Crystal; Space group; Theory; Remark; Result; measured
elpasolite K2LiAlF6; -; DFT-PBE; -; atomic volume 12.7 Å^3/atom; volume 12.06 Å³/atom (diffraction)
Ba3V2S8; R-3m, rhombohedral; DFT-r2SCAN; -; calculated band gap 1.50 eV; -
caesium iodide; P63/mmc, hexagonal; DFT-HSE06; -; calculated band gap 4.82 eV; CsI (Pm-3m): band gap 6.4 eV (host lattice of activated phosphor)
LiLuMgWO6; R3; DFT-r2SCAN; -; ΔEf -2.88 eV/atom; -
LuCo4P3; P4/mmm, tetragonal; DFT-r2SCAN; the magnetic order is undecided; "maximum on-site magnetic moment 0.08 μB; μ_0M_s 0.03 T; absolute value of the spin polarization at EF 15 %; energy change from FM to the most stable non-FM ordering 0.0 meV per magnetic atom"; -
LiEuOTe; P4/nmm; the free ion's multiplets; -; theoretical free-ion effective moment per f ion at 300 K 3.1 μB; -
PbTaS2; P63/mmc, hexagonal; r²SCAN+rVV10; -; ΔEf -1.02 eV/atom; -
CsAg3Se2; C2/m, monoclinic; r²SCAN+rVV10; -; "energy released on O2 uptake 3.07 eV per molecule; first-step gravimetric O2 capacity 1.6 %"; -